Compound & Space group & System & Theory & Remark & Result & observed \\
\hline
tetragonal Pb$_{4}$SnTe$_{5}$ & I4/mmm, #139 & - & DFT (PBEsol) & - & elastic constant C$_{13}$ 3.51 GPa; elastic constant C$_{33}$ 128.4 GPa; elastic constant C$_{44}$ 15.28 GPa; ν$_{H}$ 0.242; polycrystalline P-wave velocity 3.213 km s⁻¹; v$_{t}$ (polycrystal) 1.873 km s⁻¹ & - \\
tetragonal Ni$_{2}$CuGa & I$\bar{4}$m2, #119 & on the lattice of Ni2CuAl & r2SCAN meta-GGA & - & density of states within about 0.2 eV of the Fermi energy 0.518 states/eV per atom; average band velocity magnitude at E$_{F}$ 4.987 10⁵ m/s; highest spin moment of any atom 0.000 μ_B; intraband plasma frequency ω$_{p}$ (isotropic average) 5.714 eV; ω$_{p}$ (basal plane) 5.102 eV; intraband plasma energy for polarisation parallel to the c axis 6.775 eV & - \\
rhombohedral Ga$_{2}$AlBP$_{4}$ & R3m, #160 & - & DFT (PBEsol) & without LO-TO splitting & highest-frequency Γ mode without LO–TO splitting 718 cm⁻¹ & - \\
monoclinic SrCaPb$_{2}$TeSe$_{3}$ & Pm, #6 & - & r2SCAN meta-GGA & - & CBM effective mass 0.24 m0 & - \\
Sr2PtPd3 & R-3m & +1.6% biaxial strain in the (10-10) plane & DFT (PBEsol) & - & density of states within about 0.2 eV of the Fermi energy 0.564 states/eV per atom; ΔE vs. the undeformed cell 5.209 meV/atom; average in-plane stress (tensile positive) 2.597 GPa & - \\
Zr3Co6Al2In & Immm & - & r2SCAN meta-GGA & - & density ρ 7.712 g/cm³; mean nearest-neighbour distance 2.596 angstrom; length of lattice vector a 4.321 angstrom; length of lattice vector b 6.120 angstrom; c 12.96 angstrom; average nearest-neighbor distance around Al (CN = 8) 2.617 angstrom & - \\
tetragonal Fe$_{2}$CrCSn & P4/mmm, #123 & -3% uniaxial strain along [001] & DFT (PBEsol) & without LO-TO splitting & highest-frequency Γ mode without LO–TO splitting 766 cm⁻¹ & - \\
antifluorite K$_{2}$O & - & - & PET-OMAD-S (machine-learned potential) & - & average volume per atom 21 Å^3/atom & volume 22.22 Å³/atom (diffraction) \\